With DFT (PBEsol), we obtain for the (11-20) surface of PtB [P-3m1] (4.6 Å film) a surface energy σ of 2.07 J m-2. With DFT (r2SCAN), we obtain for Au3InSb [P3m1] a volume per atom of 22.4 Å³ per atom. Calculations on Sn2Ge2SeS5 [P21] with r²SCAN+rVV10 yield an average distance between each Se atom and its closest neighbour of 2.340 Å and an average distance between each S atom and its closest neighbour of 2.220 Å. With DFT (r2SCAN), we obtain for a N-on-Se substitution in Sc2CuSe (scandium copper selenide) [P21/m] (1 of 8 replaced) a mean density of states in a window of roughly ±0.4 eV centred on E_F of 0.634 states/eV per atom. With DFT (r2SCAN), we obtain for S substituting for O (site 1 of 3) in Ba5Co5O14 [P-3m1] (1 in 14) (remark: doubtful) a substitutional energy of 1.76 eV. Calculations on Fe4Co3NiPt4 intermetallic [Imm2] with MACE-MPA-0 (machine-learned potential) yield an isotropic shear modulus μ (Hill approximation) of 97.49 GPa, a Young's modulus (Voigt–Reuss–Hill average) of 253.4 GPa, a maximum phonon frequency at Γ (simulation cell) of 250.1 cm⁻¹, a mixing enthalpy with respect to P63/mmc FeCoPt and P63/mmc FeNiPt of -0.909 meV atom⁻¹, a polycrystalline Poisson's ratio ν (Hill average) of 0.300 and a longitudinal wave speed c_L in a polycrystal of 5.099 km s⁻¹. Calculations on the (10-10) surface of InGa3Al2N6 (indium gallium aluminum nitride) [P31m] (d_slab = 9.6 Å) with hybrid DFT (HSE06) yield a mean nearest-neighbour (NN) spacing of 1.880 Å, a height difference between the highest and lowest nuclei in the film of 8.399 Å and a shortest nearest-neighbor distance of 1.777 Å. With PET-MAD-S 1.6 (machine-learned potential), we obtain for a Ga-on-Ir substitution in Nb3Ir intermetallic [Pm-3n] (1 of 8 replaced) a substitutional energy of 0.85 eV. Calculations on a Zn-on-Cu substitution in SrCuIn3 intermetallic [I4mm] (1 of 5 replaced) with hybrid DFT (HSE06) yield a mean density of states in a window of roughly ±0.4 eV centred on E_F of 0.335 states/eV per atom. With r²SCAN+rVV10, we obtain for a neutral vacant Pd site in a sheet of PdCl2 (palladium chloride) (supercell of 36 atoms) a calculated width of the largest electronic gap close to E_F of 0.566 eV and a calculated energy gap between occupied and unoccupied states of 0.566 eV. With DFT (r2SCAN), we obtain for Ga5BAs6 [P1] an a of 3.904 Å, a b lattice parameter of 6.783 Å and a lattice parameter c of 10.33 Å. With BEEF-vdW, we obtain for Pd6AuIn8 intermetallic [R-3] a mean density of states in a window of roughly ±0.4 eV centred on E_F of 0.360 states/eV per atom. With HISS+SOC, we obtain for Mg2CdZnTe4 [Amm2] a calculated width of the largest electronic gap close to E_F of 2.318 eV and a calculated energy gap between occupied and unoccupied states of 2.318 eV. With DFT (r2SCAN), we obtain for a neutral vacant O site in K2LaRuO6 (potassium lanthanum ruthenium oxide) [Fm-3m] (30-atom simulation cell, with respect to the elemental phases) a formation enthalpy of 0.90 eV. With DFT (r2SCAN), we obtain for a P-on-C substitution in TaMo4CN4 [P3m1] (1 of 4 replaced) a substitutional energy of 1.06 eV. With DFT (PBEsol), we obtain for Fe4Al3B2 (iron aluminum boride) [P4/mmm] a mean density of states in a window of roughly ±0.4 eV centred on E_F of 0.565 states/eV per atom. Calculations on Mo substituting for Nb in NbVO5 [Pmn21] (12.5% Mo) with DFT (r2SCAN) (remark: doubtful) yield a calculated width of the largest electronic gap close to E_F of 1.437 eV. With EAM (force field), we obtain for Pd6Al intermetallic [R-3] an isotropic shear modulus μ (Hill approximation) of 44.19 GPa, a Young's modulus (Voigt–Reuss–Hill average) of 121.7 GPa, an elastic stiffness coefficient c11 of 237.2 GPa, an elastic stiffness coefficient c12 of 136.0 GPa, an elastic stiffness coefficient c13 of 123.0 GPa and an elastic stiffness coefficient c33 of 245.2 GPa. With HSE12s+SOC, we obtain for the (100) surface of Ti3Zn2Ga intermetallic [Cmmm] (d_slab = 7.9 Å) a mean density of states in a window of roughly ±0.2 eV centred on E_F of 0.815 states/eV per atom. With DFT (PBEsol), we obtain for Ru4AuAl5 [P4/mmm] a formation enthalpy of -0.61 eV per atom. Calculations on NbW2Pt2Si6 (niobium tungsten platinum silicide) [Cm] with DFT (PBEsol) yield a mean density of states in a window of roughly ±0.4 eV centred on E_F of 0.446 states/eV per atom, an isotropic shear modulus μ (Hill approximation) of 74.81 GPa, a Young's modulus (Voigt–Reuss–Hill average) of 200.0 GPa, a maximum phonon frequency at Γ (simulation cell) of 399.2 cm⁻¹, a polycrystalline Poisson's ratio ν (Hill average) of 0.337 and a longitudinal wave speed c_L in a polycrystal of 5.317 km s⁻¹. With DFT (r2SCAN), we obtain for Cu3NiV4O14 (copper nickel vanadium oxide) [P1] a volume per atom of 13.2 Å³ per atom. Calculations on the (11-20) ordered Cd0.8Zn0.2Se0.4Te0.6 surface [R3m] (d_slab = 6.6 Å) with DFT (r2SCAN) yield a surface energy σ of 0.31 J m-2. With hybrid DFT (HSE06), we obtain for a Fe-on-Pt substitution in TaPt intermetallic [Pmma] (1 of 16 replaced) (remark: doubtful: it includes the strain energy of another functional's geometry) a substitutional energy of 2.64 eV. Calculations on the (11-20) surface of Hf3N4 (hafnium nitride) [R-3m] (d_slab = 5.1 Å) with hybrid DFT (HSE06) yield an electron affinity χ of 2.26 eV. With AM05, we obtain for HfNbTi2O8 (hafnium niobium titanium oxide) [Cmmm] (remark: doubtful: it includes the strain energy of another functional's geometry) a formation enthalpy of -3.07 eV per atom. With hybrid DFT (HSE06), we obtain for a Bi-on-Sb substitution (4-fold site) in BaPdAgSb2 (barium palladium silver antimonide) [Cmme] (1 of 12 replaced) a mean density of states in a window of roughly ±0.4 eV centred on E_F of 0.326 states/eV per atom. Calculations on WRh5 intermetallic [Amm2] with DFT (r2SCAN) yield a mean density of states in a window of roughly ±0.4 eV centred on E_F of 1.008 states/eV per atom. With hybrid DFT (HSE06), we obtain for a Li-on-Au substitution in Ni2AuSn4 intermetallic [R-3m] (1 of 4 replaced) a substitutional energy of 0.02 eV. When LiO (P63/mmc) is measured, the bulk modulus is 94.77 GPa (powder, synchrotron XRD in a diamond anvil cell to 57 GPa). With MACE-MPA-0+D3(BJ) (machine-learned potential), we obtain for LiO (lithium oxide) [P-6m2] a bulk modulus K of 67 GPa. With DFT (PBEsol), we obtain for a Hf-on-Zr substitution in ZrTiIr intermetallic [C2/m] (1 of 12 replaced) (remark: doubtful: it relaxed to a cell whose proportions differ from the given one's by over 8%) a substitutional energy of 0.00 eV. With r²SCAN+D4, we obtain for RaZnPF [P4/nmm] a volume per atom of 21.4 Å³ per atom.